Computed values

r²SCAN run on Hg2SSe (space group #156) finished: bulk modulus = 53 GPa
PET-OMat-S (machine-learned potential) run on Mg2CrB6 (space group P6/mmm) finished: bulk modulus = 174 GPa
PBE+D3(BJ) run on InP (space group #187) finished: bulk modulus = 72 GPa [experiment: InP (F-43m): bulk modulus 71 GPa (from measured elastic constants)]
LDA run on B20 NiSi finished: bulk modulus = 218 GPa [experiment: bulk modulus 161 GPa (powder, diamond anvil cell XRD at room temperature)]
SevenNet-l3i5 (machine-learned potential) run on Hg4MgSeTe4 (space group #82) finished: bulk modulus = 36 GPa
GGA-PBEsol run on Ce2ZrSe6 (space group P-3m1) finished: bulk modulus = 72 GPa
SevenNet-0 (machine-learned potential) run on KBiHf2O6 (space group #123) finished: bulk modulus = 165 GPa
LDA run on ScInN2 (space group P4/mmm) finished: bulk modulus = 209 GPa
GGA-PBE run on Pt (space group #225) finished: bulk modulus = 250 GPa [experiment: bulk modulus 277 GPa (fcc)]
GGA-PBE run on InAlO3 (space group R3c) finished: bulk modulus = 168 GPa
MACE-MPA-0 (machine-learned potential) run on Fe2CoMn (space group P4/mmm) finished: bulk modulus = 113 GPa
MACE-MPA-0 (machine-learned potential) run on Nb3Co3GeSi2 (space group P-6) finished: bulk modulus = 207 GPa
MACE-MPA-0 (machine-learned potential) run on NiAl7 (space group #12) finished: bulk modulus = 94 GPa
PBE+D3(BJ) run on VSnSe4 (space group #164) finished: bulk modulus = 42 GPa
PET-OMat-S (machine-learned potential) run on GaAlNSb (space group #26) finished: bulk modulus = 77 GPa
GGA-PBEsol run on wurtzite AlSb finished: bulk modulus = 54 GPa [experiment: AlSb (F-43m): bulk modulus 58.2 GPa]
SevenNet-l3i5 (machine-learned potential) run on PdNiCuAg (space group Cm) finished: bulk modulus = 142 GPa
GGA-PBE run on Pt3Fe (space group Pm-3m), on the lattice of Pt3Sn finished: bulk modulus = 117 GPa
PW91 run on L12 Ni3Ge finished: bulk modulus = 188 GPa
r²SCAN run on YGa3N4 (space group Pm-3m) finished: bulk modulus = 190 GPa
PET-MAD-S 1.6 (machine-learned potential) run on Ga2Al2B3As7 (space group #119) finished: bulk modulus = 87 GPa
GGA-PBEsol run on ScMg3 (space group #221) finished: bulk modulus = 45 GPa
PET-OMat-S (machine-learned potential) run on WRuSi (space group #189) finished: bulk modulus = 258 GPa
PET-OMAD-S+D3(BJ) (machine-learned potential) run on Cd3Bi2S2Cl8 (space group #12) finished: bulk modulus = 36 GPa
r²SCAN run on Zr4CN3 (space group #221) finished: bulk modulus = 257 GPa
GGA-PBE run on PdHgPb4 (space group #97) finished: bulk modulus = 52 GPa
RPBE run on CsCl-type MgY, relaxed from Pmma finished: bulk modulus = 40 GPa [experiment: bulk modulus 42 GPa (Voigt average from measured stiffnesses)]
GGA-PBEsol run on Pd3Ag (space group #139) finished: bulk modulus = 179 GPa
PET-OMat-S (machine-learned potential) run on ScGaAlN3 (space group #156) finished: bulk modulus = 158 GPa
SevenNet-l3i5 (machine-learned potential) run on Nb4BPS2 (space group #164) finished: bulk modulus = 145 GPa
PET-OMat-S (machine-learned potential) run on La2CoAlO6 (space group #123) finished: bulk modulus = 177 GPa
PET-MAD-S 1.6+D3(BJ) (machine-learned potential) run on Sc5GaN6 (space group #12), fixed Sc5InN6 cell finished: bulk modulus = 172 GPa